Formula & Space group & System & Theory & Result & lab value \\
\hline
Ag2 Be1 Se2 Sn1 Te2 & C2 & - & HSE06 & theoretical band-gap energy 1.3 eV & - \\
Ba$_{5}$SrSSe$_{3}$Te$_{2}$ & Cm, No. 8 & - & r2SCAN & mean interatomic distance between barium and its 6 nearest neighbouring atoms 3.360 Å; mean interatomic distance between strontium and its 6 nearest neighbouring atoms 3.291 Å & - \\
β-silicon nitride & P6$_{3}$/m, No. 176 & -2.25% strain along [11$\bar{2}$0], no Poisson relaxation & r2SCAN & min. optical phonon freq. at Γ (imag. as negative) 174.0 cm-1; average ε$_{∞}$ 3.983; polarization-averaged long-wavelength refractive index 1.996 & Si3N4 (β, P63/m): refractive index = 2.05 (at 589 nm, least principal value, depends strongly on additives or impurities); unstrained Si3N4 (P63/m): electronic permittivity = 4 \\
SnPtS$_{2}$Se$_{2}$ & P3m1, No. 156 & - & MS2 & theoretical band-gap energy 0.6 eV & - \\
SbAsP2 & Cm & - & r2SCAN+D3(BJ) & mean interatomic distance between arsenic and its 3 nearest neighbouring atoms 2.375 Å; mean interatomic distance between antimony and its 3 nearest neighbouring atoms 2.566 Å & - \\
LaAlF$_{6}$ & Fm$\bar{3}$m, No. 225 & - & GW (G0W0@HSE06) & theoretical band-gap energy 11.5 eV & - \\
Hf$_{2}$PtS$_{5}$Se & P3m1, No. 156 & ε_[1$\bar{1}$00] = +1%, uniaxial & rVV10 & theoretical lowest direct band-gap energy E$_{dir}$ 1.244 eV & - \\
BaCaAuGa & R3m, No. 160 & - & M06-SX & theoretical band-gap energy 0.0 eV & - \\
YGa$_{2}$Cu$_{3}$O$_{6}$ & C2/m, No. 12 & - & MACE-MPA-0 (machine-learned potential) & incompressibility 127 GPa & - \\
Pt$_{3}$Rh & Cmmm, No. 65 & - & PBEsol & λ$_{e}$-ph 0.533; electron mean free path at 300 K 4.446 nm & - \\
PNO & P32 & - & TM & average volume per atom 11 Å³ per atom & - \\
CsRbLiRhBr$_{6}$ & P3m1, No. 156 & +3% isotropic strain within the (11$\bar{2}$0) plane & r2SCAN & static relative permittivity 8 & - \\